Q: What does DFT-PBEsol give for AlIn₂GaS₂Se₄ (P1)?
A: The electron effective mass m* is 0.16 mₑ.

Q: What does r²SCAN+rVV10 give for MoPt₃ (P6₃/mmc)?
A: The ΔH_f is -0.25 eV atom⁻¹.

Task: estimate the DFT-PBEsol result for Cs2RbNbSe3Te (Cm).
Answer: speed of sound (longitudinal, polycrystalline) 2.100 km/s, polycrystalline shear wave velocity 1.026 km/s and Debye characteristic temperature from elastic data 101.3 K

Q: What does hybrid DFT (HSE06) give for beta-Cu2HgI4 (I-42m) (-1.5% uniaxial strain along [001])?
A: The mean atomic volume is 34.2 Å³/atom.
Measurements on unstrained Cu2HgI4 (I-42m) find a volume of 32.45 Å³/atom (diffraction).

Task: estimate the BEEF-vdW result for W₃SnS₇Se (P3m1).
Answer: electronic density of states near the Fermi level (within about 0.4 eV) 0.071 states/eV per atom

Q: What does PET-OMat-S (machine-learned potential) give for LiAlC (F4̄3m)?
A: The bulk modulus B_0 is 123 GPa.

Task: estimate the hybrid DFT (HSE06) result for V₃CrSe₈ (P3̄m1) (remark: doubtful: it includes the strain energy of another functional's geometry).
Answer: ΔH_f -0.80 eV atom⁻¹

Task: estimate the rVV10 result for H₂As₂ZrO₆ (P3̄).
Answer: mean atomic volume 13.1 Å³/atom

Q: What does DFT (r2SCAN) give for Mg₄Nb₂O₉ (P6₃/m) (remark: without LO-TO splitting)?
A: The ω_max(Γ) is 830 cm^-1.

Q: What does hybrid DFT (HSE06) give for Ca₂CuIn (P4/mmm) (at the lattice parameters of Ca₂AgIn)?
A: The theoretical band-gap energy is 0.00 eV.

Task: estimate the r²SCAN+D3(BJ) result for Ge₃Sn (C2/m) (remark: doubtful: it includes the strain energy of another functional's geometry).
Answer: ΔH_f 0.04 eV atom⁻¹

Q: What does DFT (r2SCAN) give for K₃RbI₄ (Cmmm)?
A: The theoretical lowest direct bandgap is 4.529 eV.